{"compound": "MgIn3Sn2", "system": "(010)-cut slab, about 14 Å thick (on the ordered crystal's own axes), with Ge for the outermost Sn", "method": "DFT-PBEsol", "average nearest-neighbor distance [Å]": 3.057, "thickness d from the bottommost to the topmost atom [Å]": 11.96, "nearest-neighbor distance between a substituted site and the rest of the film [Å]": 2.835}
{"compound": "Zn4SeTe3", "space_group": "P3m1, trigonal", "method": "PET-MAD-S 1.6 (machine-learned potential)", "B_0 [GPa]": 50}
{"compound": "CoAl6Ge2", "space_group": "P31m, trigonal", "system": "neutral Ge monovacancy, 27-atom cell, from the pure elements", "method": "r2SCAN+SOC", "remark": "doubtful", "energy of formation [eV]": 1.43}
{"compound": "2H-BaNiO3", "space_group": "P63/mmc", "method": "PET-OMAD-S (machine-learned potential)", "volume [A^3/atom]": 13.0, "measured": "volume = 13.20 Å³/atom (diffraction)"}
{"compound": "CaBi2O6", "space_group": "P-31m, trigonal", "method": "GW (G0W0@r2SCAN)", "calculated electronic band gap [eV]": 2.96}
{"compound": "Rh2ZnIn2", "space_group": "P4/mbm, tetragonal", "system": "neutral Zn-on-In antisite, 30-atom cell, from the pure elements", "method": "rev-vdW-DF2", "remark": "doubtful: it includes the strain energy of another functional's geometry", "energy of formation [eV]": 0.10}
{"compound": "Ba2CN2BrI", "space_group": "Cm, monoclinic", "system": "neutral C-on-Br antisite, 28-atom cell, from the pure elements", "method": "DFT-r2SCAN", "energy of formation [eV]": 7.88}
{"compound": "Mo5B3", "space_group": "Fmmm, orthorhombic", "system": "Ga atom occupying a B lattice site (10-fold site), 1 in 12", "method": "DFT (LDA)", "DOS within ~0.4 eV of E_F [states/eV per atom]": 0.540}
{"compound": "La2FeGa10", "space_group": "Fmmm, orthorhombic", "method": "DFT-PBEsol", "remark": "not the ground state", "DOS within ~0.4 eV of E_F [states/eV per atom]": 0.443, "spin polarisation in the vicinity of the Fermi level [%]": -36.73, "maximum atom-resolved spin moment [μ_B]": 1.098}
{"compound": "BeAg2SnTe4", "space_group": "I-4, tetragonal", "method": "BEEF-vdW", "electron effective mass [m0]": 0.06}
{"compound": "SrGe2", "space_group": "Pnma", "system": "neutral Sr vacancy (11-fold site), 24-atom cell, Ge-rich", "method": "DFT (LDA)", "remark": "doubtful: it includes the strain energy of another functional's geometry", "energy of formation [eV]": 2.49}
{"compound": "Cu2HgSiSe2Te2", "space_group": "Fmm2, orthorhombic", "method": "DFT-PBEsol", "DOS within ~0.2 eV of E_F [states/eV per atom]": 0.059, "G_VRH [GPa]": 22.98, "polycrystalline Young's modulus (Hill) [GPa]": 61.27, "polycrystalline Poisson's ratio ν (Hill average)": 0.333, "polycrystalline longitudinal elastic wave velocity v_l [km/s]": 3.765, "isotropic aggregate V_S [km/s]": 1.884}